Calculated properties

LDA predicts that neutral V(Sn) (site 1 of 3) in ordered Sn0.375Ge0.625 (R3m) (32-atom simulation cell) has a density of states within about 0.4 eV of the Fermi level of 0.250 states/eV per atom. r2SCAN predicts that Li6AsPO8 (Pm) has a shear modulus (Hill average) of 43.29 GPa, a Young's modulus (Hill average) of 108.7 GPa, a highest zone-centre vibration of the computed cell of 1025 cm⁻¹, a Poisson's ratio (Hill average) of 0.255, a longitudinal speed of sound in a polycrystal of 6.775 km/s and a transverse speed of sound in a polycrystal of 3.884 km/s. HSE06@PBE predicts that ordered GaP0.5As0.5 (P-4m2) has a computed band gap of 2.0 eV. Measurements on GaP0.5As0.5 (alloy, F-43m) find a band gap of 2.05 eV. PBE predicts that the (100) surface of ε-Ag3Sn (Pmmn) (9.8 Å film) has a work function of 4.4 eV. PBE predicts that Na2BiSbSe4 (Imma) has a volume of 27 Å³ per atom. r2SCAN predicts that Ti(V) in N2VW (Pmm2) (1-in-8 replacement) has a density of states within about 0.4 eV of the Fermi level of 0.412 states/eV per atom. HSE06@PBE predicts that the (001) surface of scheelite-type GeO4Zr (slab thickness = 7.9 Å) has an ionization potential of 8.8 eV. PET-MAD-S 1.6 (machine-learned potential) gives Ag(In) in D019 InTi3 (P63/mmc) (1-in-6 replacement) a substitution energy of 1.5 eV. PBE gives the (001) surface of Ge2Si (Cmcm) (16.4 Å slab, dangling bonds saturated with H) an electron affinity of 4.0 eV. PBEsol predicts that a (100) film of Ga2O3 (about 12 Å thick, with In for the outermost Ga) has a computed smallest direct gap of 2.132 eV. HSE03 predicts that diamond cubic Si (Fd-3m) has a computed band gap of 1.0 eV. When Si (Fd-3m) is measured, the band gap is 1.12 eV (adamantine, 300 K). SevenNet-l3i5+D3(BJ) (machine-learned potential) gives Al2GaIn3S2Se4 (Cm) an energy of formation of -0.6 eV per atom. r2SCAN predicts that Te(As) (site 1 of 6) in ordered Ga0.875Al0.125As (Pm) (1-in-16 replacement) (remark: doubtful) has a substitution energy of 1.2 eV. PBEsol gives the (11-20) surface of Ag2BrCl3Li2 (R3m) (slab thickness = 5.7 Å) an electron affinity of 3.1 eV. PBEsol predicts that the (11-20) surface of CeO3Sr (P3m1) (slab thickness = 3.8 Å) has an ionization potential of 4.5 eV. PBEsol predicts that the (100) surface of MoSi6W2 (C2/m) (slab thickness = 7.9 Å) has a density of states within about 0.2 eV of the Fermi level of 0.570 states/eV per atom. rSCAN predicts that a neutral C interstitial in Ni2Al5 (P63/mmc) (28-atom cell, Al-rich) (remark: doubtful: it includes the strain energy of another functional's geometry) has a defect formation energy of 1.4 eV. LAK gives Al3As6Ga2In (P1) (remark: doubtful) a mean electron mass of 0.12 electron masses. PBEsol gives Hf(Zr) in MoSi6TiZr (P2) (1-in-4 replacement) a lattice constant a of 4.751 Å, a lattice constant b of 6.567 Å, a lattice constant c of 4.756 Å, a mean distance from the doped site to its 10 nearest neighbours of 2.705 Å and a change in volume per atom of -0.260 %. PBEsol predicts that the (100) surface of FeGe2Mn (P21) (slab thickness = 13.9 Å) has a mean distance to the nearest neighbour of 2.381 Å, a distance between the film's outermost nuclei of 12.67 Å and a shortest distance between two atoms of 2.342 Å. revPBE+D3(BJ) gives a slab model of the (111) surface of F2Sr (about 10 Å thick, with chlorine in place of the outermost fluorine) an ionization potential of 8.6 eV. SevenNet-0 (machine-learned potential) predicts that BiNbO12Pb4Sc2 (Pmm2) (remark: doubtful: the cell and its end members may not have kept one structure) has an energy of mixing from ScPb2NbO6 and ScPb2BiO6 in the Amm2 structure of 9.264 meV/atom. WC predicts that the (110) surface of cubic SZn (slab thickness = 7.6 Å) has an electron affinity of 3.7 eV. When it is measured, the electron affinity is 3.8 eV ((110) face, photoemission ionisation energy minus band gap). PBEsol gives Bi substituting for Se in a sheet of HfNbSeSTe2 (1 in 6) a lattice constant a of 7.191 Å, a lattice constant b of 12.29 Å, a height between the outermost atoms of 3.958 Å, a mean distance from the doped site to its 3 nearest neighbours of 3.128 Å and a change in area per atom of -1.414 %. PBEsol gives neutral Hf(Zr) in a sheet of ordered Hf0.5Zr0.5Se2 (36-atom simulation cell) an ionization potential of 5.5 eV. LDA predicts that the (110) surface of CoNiSi2 (Pmm2) (slab thickness = 4.3 Å) has a density of states within about 0.2 eV of the Fermi level of 0.771 states/eV per atom and a largest spin moment on one atom of 0.000 μB. PBEsol predicts that CdNiSnZn (P3m1) has a volume of 19 Å³ per atom. PBE+D3 gives neutral V(As) (site 2 of 2) in ordered GaP0.25As0.75 (I-42m) (32-atom simulation cell) a computed widest gap near the Fermi level of 0.520 eV and a computed gap between filled and empty levels of 0.000 eV. In the lab, GaP0.25As0.75 (alloy, F-43m) shows a band gap of 1.72 eV (film, photoluminescence). PBE+D3 predicts that a freestanding sheet of CuO2Sn (P4mm) (number of layers: 1) has a density of states within about 0.2 eV of the Fermi level of 0.225 states/eV per atom. r2SCAN predicts that neutral Mn(Te) in MnTe (Cmc21) (32-atom simulation cell) has a net spin moment of the cell of 3 μB and a largest spin moment on one atom of 4.473 μB. PBEsol predicts that fcc La (Fm-3m) has a bulk modulus of 26 GPa. Experiment gives it a bulk modulus of 24.8 GPa (fcc). PBE predicts that the (11-20) surface of ClCsIRb (R3m) (slab thickness = 5.1 Å) has a mean distance to the nearest neighbour of 3.288 Å, a distance between the film's outermost nuclei of 3.051 Å and a shortest distance between two atoms of 3.139 Å.